Computed values

With r²SCAN, we obtain for ZnGa2STeSe2 (P1) a volume per atom of 25 Å³ per atom.
Calculations on WSe2O (P4/mmm) with r²SCAN yield a volume per atom of 23 Å³ per atom.
Calculations on LaAlTe2 (Pm) (uniaxial strain ∥ [001]: -1.2%) with HSE06 yield a volume per atom of 29 Å³ per atom.
With MACE-MPA-0 (machine-learned potential), we obtain for Y6BiO12 (R-3) (-3% isotropic strain within the (11-20) plane) a volume per atom of 14 Å³ per atom.
With GFN1-xTB (tight binding), we obtain for GeSi3 (P-6m2) (-1% isotropic strain within the (0001) plane) a volume per atom of 22 Å³ per atom.
With HSE06, we obtain for Mg2CdZn3S6 (P3m1) a volume per atom of 17 Å³ per atom.
With PBEsol, we obtain for Li2AgSO4F (P-42m) a volume per atom of 12 Å³ per atom.
Calculations on Pt3InSb (P-6m2) with vdW-DF3-opt1 yield a volume per atom of 19 Å³ per atom.
Calculations on CaBi2O6 (P-31m) with PBEsol yield a volume per atom of 15 Å³ per atom.
With r²SCAN, we obtain for Zn5S2Se3 (R-3m) a volume per atom of 18 Å³ per atom.
Calculations on Sc2PSe (C2/m) with r²SCAN yield a volume per atom of 19 Å³ per atom.
Calculations on ZnNiGaAl (P4mm) with PBEsol yield a volume per atom of 13 Å³ per atom.
Calculations on MgB2GeN4 (I-42m) (uniaxial strain ∥ [100]: +1.2%) with MACE-MPA-0 (machine-learned potential) yield a volume per atom of 9 Å³ per atom.
Calculations on Cs2RbK3TeS2Se3 (P1) with PET-MAD-S 1.6 (machine-learned potential) yield a volume per atom of 39 Å³ per atom.
Calculations on InHfSb (P4/nmm) with PBEsol yield a volume per atom of 24 Å³ per atom.
Calculations on ZrS2 (R-3m) (-2% biaxial strain in the (0001) plane) with r2SCAN+D3(BJ) yield a volume per atom of 22 Å³ per atom.
Calculations on CsBaBr3 (Pnma) with optPBE-vdW yield a volume per atom of 42 Å³ per atom.
With BEEF-vdW, we obtain for Ga3BP4 (R3m) (+2% uniaxial strain along [0001]) a volume per atom of 19 Å³ per atom.
With TM, we obtain for Cs2AgBiBr6 (Fm-3m) a volume per atom of 35 Å³ per atom.
With PBEsol, we obtain for K2Ba2BiSb (P-4m2) (-0.75% isotropic strain within the (100) plane) a volume per atom of 46 Å³ per atom.
With r2SCAN+SOC, we obtain for Ti2Mo2CN (Imm2) a volume per atom of 12 Å³ per atom.
With PBEsol, we obtain for HfTiN2O (I4mm) a volume per atom of 16 Å³ per atom.
With revTPSS, we obtain for A15 W a volume per atom of 16 Å³ per atom. Experimentally, it has a volume of 16.42 Å³/atom (diffraction).
Calculations on MgSc3Pd2 (P4/mmm) with optB88-vdW yield a volume per atom of 19 Å³ per atom.